Computed values

Formula  Symmetry  System  Method  Remark  Result  measured
CuO2Sc  Pna2_1  -  B1WC  -  computed minimum direct energy gap 2.640 eV  CuO2Sc (3-layer polytype, R-3m): optical gap = 3.88 eV (powder, UV-vis absorption spectra)
Sn2CGe  P63mc  -3.6% biaxial strain in the (10-10) plane  DFT (r2SCAN)  without LO-TO splitting  highest Γ-point phonon frequency 587 1/cm  -
Al3Sc2  P4/m  -  hybrid DFT (HSE06)  -  min. optical phonon freq. at Γ (imag. as negative) 122.1 1/cm  -
CaSb2S4  R-3m  -  rev-vdW-DF2  without LO-TO splitting  highest Γ-point phonon frequency 279 1/cm  -
Ca2Au  Cmce  -  rMS-RPBEl  -  atomic volume 36.1 Å³/atom  -
Cl4Na2O2Ru  I4/mmm  -  TASK  doubtful  harmonic average of the effective mass of holes over crystal directions 2.384 m_e  -
Hg7S2Se3Te2  R3m  -  PET-MAD-S 1.6+D3(BJ) (machine-learned potential)  -  compression modulus 47 GPa  -
KH3N3C3O3Cl  R3m  -  HISS  -  computed band gap 6.99 eV  -
ordered ScZn2Al0.5Ga1.5  C222  -  r2SCAN+SOC  -  computed band gap 0.00 eV  -
GaLiSSe  I2_12_12_1  -  hybrid DFT (HSE06)  -  atomic volume 21.6 Å³/atom  -
Pb6S3Se2Te  C2/m  -  PET-MAD-S 1.6 (machine-learned potential)  -  min. optical phonon freq. at Γ (imag. as negative) 27.58 1/cm  -
AgCNS  C2/c  pressure: 4 GPa  DFT (PBEsol)  -  min. optical phonon freq. at Γ (imag. as negative) 30.13 1/cm; mean electronic dielectric constant ε_∞ 5.923; direction-averaged n(0) 2.434  -